First-principles data

- EuAgSn$_{3}$ [I4mm, No. 107]: DFT (r2SCAN) net moment 1.40 μB per atom
- CoPt2 [Immm]: r2SCAN+SOC net moment 0.89 μB per atom
- Mn4SSeTe2 [R3m, no. 160], on the lattice of Zn4SSeTe2: DFT (PBEsol) net moment 2.28 μB per atom
- V$_{5}$Cr [P4/mmm, No. 123], on the lattice of Ta5Cr: DFT (PBEsol) (remark: doubtful) net moment 0.00 μB per atom
- ErPtBi [F$\bar{4}$3m, No. 216], -1% biaxial strain in the (001) plane: WC (remark: doubtful: the run may have ended in a false, metastable or unconverged electronic or spin state) net moment 0.90 μB per atom
- InFeB2O6 [R-3]: LDA+U (remark: not the ground state) net moment 0.50 μB per atom
- Mn$_{2}$RhGe [P4/mmm, No. 123]: r2SCAN+rVV10 net moment 1.88 μB per atom
- GdCuO$_{2}$ [P6$_{3}$/mmc, No. 194]: LDA+U net moment 1.75 μB per atom
- MgFePt$_{2}$ [P4/mmm, No. 123]: DFT (LDA) net moment 0.84 μB per atom
- Zr2Co2Ag [Immm], +1.5% biaxial strain in the (001) plane: DFT (r2SCAN) net moment 0.17 μB per atom
- ZrVS$_{4}$ [P2/m, No. 10]: HISS net moment 0.17 μB per atom
- TiAgAu [I4mm], on the lattice of TiPtAu: hybrid DFT (HSE06) net moment 0.22 μB per atom
- FeIr3 [P63/mmc]: r2SCAN+SOC (remark: not the ground state) net moment 0.82 μB per atom
- MnFe$_{2}$Si [Fm$\bar{3}$m, No. 225], +0.75% uniaxial strain along [001]: DFT (PBEsol) net moment 0.75 μB per atom [experiment: unstrained MnFe2Si (Fm-3m): saturation moment per atom = 0.625 μB (isothermal magnetization at 100 K)]
- VPdSi [P6$_{3}$/mmc, No. 194]: hybrid DFT (HSE06) net moment 0.85 μB per atom
- Ni$_{4}$Au [R$\bar{3}$m, No. 166], at 2 GPa: DFT (r2SCAN) net moment 0.59 μB per atom
- dysprosium aluminate [R$\bar{3}$c, No. 167]: TASK net moment 1.00 μB per atom
- VInSbF$_{6}$ [P3, No. 143], +1% biaxial strain in the (0001) plane: DFT (LDA) net moment 0.33 μB per atom
- Ir2CoCuAl4 [C222]: DFT (PBEsol) net moment 0.15 μB per atom
- TiVIr2O8 [Immm]: DFT (r2SCAN) net moment 0.04 μB per atom
- SmOsGe3 [I4mm]: DFT (r2SCAN) net moment 1.13 μB per atom
- MnNi$_{2}$Zn$_{4}$ [R$\bar{3}$m, No. 166]: hybrid DFT (HSE06) net moment 0.80 μB per atom
- MnRu$_{2}$As [Fm$\bar{3}$m, No. 225]: hybrid DFT (HSE06) net moment 1.02 μB per atom
- Ti3Rh2Ag [P4/mmm]: DFT (PBEsol) net moment 0.11 μB per atom
- KTbS$_{2}$ [R$\bar{3}$m, No. 166]: DFT (r2SCAN) net moment 1.50 μB per atom
- Nb$_{2}$VCu [Ama2, No. 40]: DFT (r2SCAN) net moment 0.31 μB per atom
- Mg$_{2}$MnHf$_{3}$Ir$_{6}$ [Immm, No. 71]: DFT (r2SCAN) net moment 0.41 μB per atom
- YTiInGa [F$\bar{4}$3m, No. 216]: SOGGA (remark: not the ground state) net moment 0.24 μB per atom
- Ti$_{3}$RuAg$_{4}$ [P4/mmm, No. 123]: r2SCAN+D3(BJ)-ATM net moment 0.09 μB per atom
- RuLaBa2O6 [R-3], -1.5% biaxial strain in the (0001) plane: DFT (r2SCAN) (remark: not the ground state) net moment 0.30 μB per atom
- wolframite-type nickel tungstate, +3% biaxial strain in the (100) plane, other dimensions held: DFT (r2SCAN) (remark: not the ground state) net moment 0.33 μB per atom
- Y$_{2}$MnRe$_{3}$Al$_{4}$C$_{2}$ [Fmmm, No. 69]: hybrid DFT (HSE06) (remark: doubtful) net moment 0.15 μB per atom